## CrB₂ in R-3m
PBEsol, Reuss's bound at 300 K results
Reuss lower bound on the bulk modulus at T = 300 K from GGA-PBEsol: 287.3 GPa
experiment: CrB2 (P6/mmm): bulk modulus 240.2 GPa (single crystal, 300 K, rectangular parallelepiped resonance)